{"formula": "B2Br3I3", "sg": "Pm", "case": "at 8 GPa", "xc": "HSE06+BSE", "E_b (lowest direct exciton) [eV]": 0.532}
{"formula": "Li2Ni3As", "sg": "R-3m", "xc": "vdW-DF2", "formation enthalpy [eV per atom]": -0.3}
{"formula": "beta-ZrSi", "sg": "Cmcm", "case": "+1.5% uniaxial strain along [100]", "lab value": "unstrained ZrSi (Cmcm): volume 17.49 Å³/atom (diffraction)", "xc": "LDA", "volume per atom [Å^3/atom]": 17}
{"formula": "sphalerite zinc telluride", "case": "shear strain of +2.4% between the [110] and [001] directions", "lab value": "unstrained ZnTe (zinc blende, F-43m): band gap 2.25 eV", "xc": "PBEsol+D3(BJ)", "computed lowest direct bandgap [eV]": 1.320}
{"formula": "ordered Sr0.5Ca0.5RuO3", "sg": "P4/mmm", "xc": "PBEsol", "remark": "doubtful: two programs disagree under PBEsol", "extinction coefficient k at 193 nm": 1.392}
{"formula": "Nb4Co3Ni", "sg": "Amm2", "xc": "PET-OMat-S (machine-learned potential)", "remark": "without LO-TO splitting", "top zone-centre optical mode [cm-1]": 238}
{"formula": "ordered Hg0.5Zn0.5Se", "sg": "Cm", "case": "under uniaxial strain of -0.75% in the [11-20] direction", "xc": "r2SCAN", "strain energy [meV atom⁻¹]": 0.398, "σ_uniaxial (tensile > 0) [GPa]": -0.382}
{"formula": "ordered ZnSn0.5Ge0.5As2", "sg": "Ama2", "xc": "HSE06", "remark": "doubtful: it includes the strain energy of another functional's geometry", "relative energy vs. I-4 ordering [meV atom⁻¹]": 42.84}
{"formula": "Ga2AlN3", "sg": "F222", "xc": "r2SCAN+D4", "remark": "doubtful: it includes the strain energy of another functional's geometry", "relative energy vs. C2221 ordering [meV atom⁻¹]": 1.577}
{"formula": "La4SnPbGe4", "sg": "P4/m", "xc": "SCAN", "remark": "doubtful: it includes the strain energy of another functional's geometry", "formation enthalpy [eV per atom]": -0.9}
{"formula": "MnGaAl", "sg": "P42/mmc", "xc": "AM05", "density of states within about 0.2 eV of the Fermi energy [states/eV per atom]": 0.486, "DOS spin polarization near E_F [%]": 1.74, "highest spin moment of any atom [μB]": 1.422}
{"formula": "Mg4WTe3O16", "sg": "C2", "xc": "HSE06", "lattice constant a [Å]": 9.383, "b [Å]": 11.23, "unit-cell edge length c [Å]": 6.695, "density [g/cm^3]": 5.813, "nearest-neighbor distance averaged over all atoms [Å]": 1.896, "angle between the a and c axes of the conventional cell [deg]": 131.9}
{"formula": "AgCuBi", "sg": "I4/mmm", "case": "under uniaxial strain of +1.2% in the [100] direction", "xc": "HSE06", "computed electronic band gap [eV]": 0.0}
{"formula": "ordered ZrSe0.5S0.5", "sg": "C2/c", "xc": "r2SCAN", "density of states within about 0.4 eV of the Fermi energy [states/eV per atom]": 0.574}
{"formula": "Sn3Ge5Se8", "sg": "P1", "xc": "r2SCAN+rVV10", "directionally averaged hole effective mass (harmonic mean) [m0]": 0.394, "E − E(Cm order, 75% unlike pairs) [meV atom⁻¹]": -1.139}
{"formula": "diindium tritelluride", "sg": "Fdd2", "xc": "r2SCAN", "density of states within about 0.2 eV of the Fermi energy [states/eV per atom]": 0.159}
{"formula": "PdCo2Ge2", "sg": "P4/mbm", "xc": "r2SCAN", "density of states within about 0.2 eV of the Fermi energy [states/eV per atom]": 0.551}
{"formula": "Cd5SSeTe3", "sg": "Cm", "case": "+1.5% biaxial strain in the (001) plane", "xc": "PET-OMat-S (machine-learned potential)", "strain energy [meV atom⁻¹]": 1.822, "mean biaxial stress (tension positive) [GPa]": 0.605}
{"formula": "V2Sb", "sg": "I4/mmm", "xc": "HSE06", "computed electronic band gap [eV]": 0.0}
{"formula": "IrSbTe", "sg": "P213", "case": "(111) biaxial strain, ε = +1%", "xc": "HSE06", "computed electronic band gap [eV]": 1.2}
{"formula": "Sn2NbPbO6", "sg": "P4mm", "xc": "r2SCAN", "density [g/cm^3]": 7.207, "nearest-neighbor distance averaged over all atoms [Å]": 2.080, "lattice constant a [Å]": 4.021, "unit-cell edge length c [Å]": 9.027, "average nearest-neighbor distance at the 5-coordinate Nb site [Å]": 1.995}
{"formula": "Rh2ZnPdBi8", "sg": "Cmmm", "xc": "r2SCAN+D3(BJ)-ATM", "volume per atom [Å^3/atom]": 26}
{"formula": "Sc3Cu4", "sg": "I4/mmm", "case": "+0.8% biaxial strain in the (001) plane", "xc": "HSE06", "volume per atom [Å^3/atom]": 17}
{"formula": "MgSn3PbSe5", "sg": "Cm", "xc": "HSE06", "computed lowest direct bandgap [eV]": 0.785}